| Compound | Symmetry | System | Functional | Remark | Result | experiment |
|---|---|---|---|---|---|---|
| CeLaTe6 | Amm2, no. 38 | nanosheet, 1-layer slab | PET-OMat-S (machine-learned potential) | doubtful: it includes the strain energy of another functional's geometry | formation energy -1.03 eV/atom | - |
| orthorhombic GeS | Pnma, no. 62 | nanosheet, 4-layer stack | rVV10 | - | ionization potential (IP) 5.12 eV | GeS (orthorhombic (GeS-type, Pnma)): ionisation energy = 5.7 eV (photoemission) |
| Hg6Si2O7 | C2/m, no. 12 | Pb(Hg) (site 2 of 2), sublattice concentration 1/12 | PBEsol | - | ΔE_sub -0.09 eV | - |
| ordered SnS0.5Se1.5 | P21/m, no. 11 | In(Sn) (next to 1 S and 5 Se), 25% In doping | rev-vdW-DF2 | - | length of lattice vector a 6.737 Å; unit cell dimension b 3.834 Å; cell parameter along the c axis 11.41 Å; average nearest-neighbor distance at the 6-coordinate dopant site 2.741 Å; atomic volume change ΔΩ/Ω_0 -3.693 % | - |